Simulation summary

crystal	symmetry	case	functional	remark	result	expt.
B2 titanium monoaluminide	-	-	PBEsol+DMFT	-	maximum long-time d-shell magnetic moment in the paramagnetic phase 0.291 Bohr magnetons; largest instantaneous d-shell magnetic moment 1.661 Bohr magnetons; quasi-particle mass in units of the bare band mass 1.251	-
PdNiK4S4	C2/m	-	HSE06 hybrid DFT	-	enthalpy of formation -1.03 eV/atom	-
CsKInBi	R3m	-	r2SCAN meta-GGA	-	m_h* (harmonic average over directions) 0.647 m₀; Hill-averaged shear modulus G_H 4.93 GPa; Young's modulus (Voigt–Reuss–Hill average) 12.78 GPa; elastic constant C11 14.94 GPa; elastic constant C12 9.89 GPa	-
NbWTiC3	P3m1	-	mBEEF	-	enthalpy of formation -0.45 eV/atom	-
CaBaAsBr	R-3m	-	r2SCAN meta-GGA	-	bulk modulus B_0 30 GPa	-
SrRu2Sn2	I4/mmm	-	DFT (PBEsol)	-	volume per atom 22.4 A^3/atom	-
pyrite-type iridium(IV) oxide	-	20 GPa	DFT (PBEsol)	-	volume per atom 9.1 A^3/atom	IrO2 (P42/mnm) at ambient pressure: volume = 10.68 Å³/atom (diffraction)
Au2SrBaO8	P1	-	LAK	doubtful: it includes the strain energy of another functional's geometry	enthalpy of formation -1.18 eV/atom	-
ZnCdMg2Te4	Cm	-	TPSSh	-	calculated smallest valence-to-conduction band gap at the same k-point 2.202 eV	-
Si4GeSn3	P3m1	(0001) biaxial strain, ε = +0.8%	r2SCAN meta-GGA	-	lattice constant a 4.199 Å; unit-cell parameter c 13.62 Å; ρ_calc 4.318 g/cc; ⟨d_NN⟩ 2.516 Å; shortest Ge nearest-neighbour distance 2.529 Å; maximum first-shell bond length around germanium 2.675 Å	-
Ni4ZrHfSi4	Cmmm	-	r2SCAN meta-GGA	-	enthalpy of formation -0.81 eV/atom	-
CdMgTe2	Amm2	uniaxial [010] strain of +3%	DFT (PBEsol)	-	energy at which optical absorption first reaches 10 per micrometre 2.413 eV; spectral reflectance at 589 nm 27.56 %; refractive index at 589 nm 3.194; 589 nm extinction coefficient 0.219; refractive index at 193 nm 1.137; 193 nm extinction coefficient 2.402	-
WBa2O5	Pnma	-	HSE12s	-	calculated smallest valence-to-conduction band gap at the same k-point 4.510 eV	band gap = 3.9 eV (powder, UV-vis diffuse reflectance)
chalcopyrite silver aluminium diselenide	-	-	DFT (PBEsol)	-	volume per atom 24.1 A^3/atom	volume = 23.83 Å³/atom (diffraction)
Al2TeO6	P-31m	(11-20) biaxial strain, ε = +1.5%	r2SCAN meta-GGA	-	volume per atom 9.4 A^3/atom	-
Pt5CrP	P4/mmm	alternating spin-up and spin-down (100) planes	r²SCAN-L	doubtful: it includes the strain energy of another functional's geometry	E − E(FM start) 108.1 meV per Cr atom	-
CsGeSbCl6	P312	-	DD-PBE0	-	calculated bandgap energy 4.98 eV	-
In2O6BrCl	R3m	-	DFT (PBEsol)	-	effective mass of electrons 0.70 m₀	-
Al5W	R32	(10-10) biaxial strain, ε = +2%	r2SCAN meta-GGA	-	volume per atom 15.6 A^3/atom	-
L12 FePd3	Pm-3m	-2.4% uniaxial strain along [110], other dimensions held	HSE06 hybrid DFT	-	near-Fermi-level density of states (DOS, window half-width ≈ 0.2 eV) 0.320 states/eV per atom; spin polarization ratio near the Fermi energy -51.57 %; largest local spin magnetic moment μ_spin 3.835 Bohr magnetons; strain energy E_s 7.901 meV atom⁻¹; σ (uniaxial, tension positive) -7.768 GPa	unstrained FePd3 (Pm-3m): ordered moment = 2.86 μB (for Fe, ordered alloy, neutron diffraction)
SnIrTe4	P2/m	-	r²SCAN+D3(BJ)-ATM	-	enthalpy of formation -0.27 eV/atom	-
Pb3ZnSTe3	R3m	-	TPSSh	-	volume per atom 36.7 A^3/atom	-
B3N2As	R32	-1.5% biaxial strain in the (0001) plane	r²SCAN+rVV10	-	lattice constant a 4.349 Å; unit-cell parameter c 28.50 Å; ρ_calc 2.889 g/cc; ⟨d_NN⟩ 1.535 Å; shortest N nearest-neighbour distance 1.425 Å; maximum first-shell bond length around nitrogen 1.450 Å	-
VW2S3Se3	Cm	(100) biaxial strain, ε = -1.5%	rev-vdW-DF2	-	volume per atom 18.6 A^3/atom	-
TaRhCu2Ni2	Imm2	-	PET-OMat-S (machine-learned potential)	-	volume per atom 12.5 A^3/atom	-
W2ZrTaC4	P2/m	-	DFT (PBEsol)	-	enthalpy of formation -0.38 eV/atom	-
Ga3B3As4P2	P3m1	-	PET-MAD-S 1.6 (machine-learned potential)	-	bulk modulus B_0 97 GPa	-
V4Mo3Mn2	P-3m1	at 8 GPa	PET-OMat-S (machine-learned potential)	-	volume per atom 13.1 A^3/atom	-
FePdS2	P-6m2	at 4 GPa	PBEsol+DMFT	-	maximum long-time d-shell magnetic moment in the paramagnetic phase 0.523 Bohr magnetons; largest instantaneous d-shell magnetic moment 1.745 Bohr magnetons; quasi-particle mass in units of the bare band mass 1.504	-
BiIrTi6	Pm-3	3 GPa	HSE06 hybrid DFT	-	near-Fermi-level density of states (DOS, window half-width ≈ 0.2 eV) 0.470 states/eV per atom	-
Cr3Al4	I4/mmm	-	r2SCAN meta-GGA	-	calculated bandgap energy 0.00 eV	-
Cu6GdLaCa	P-6m2	-	HSE06 hybrid DFT	-	calculated bandgap energy 0.00 eV	-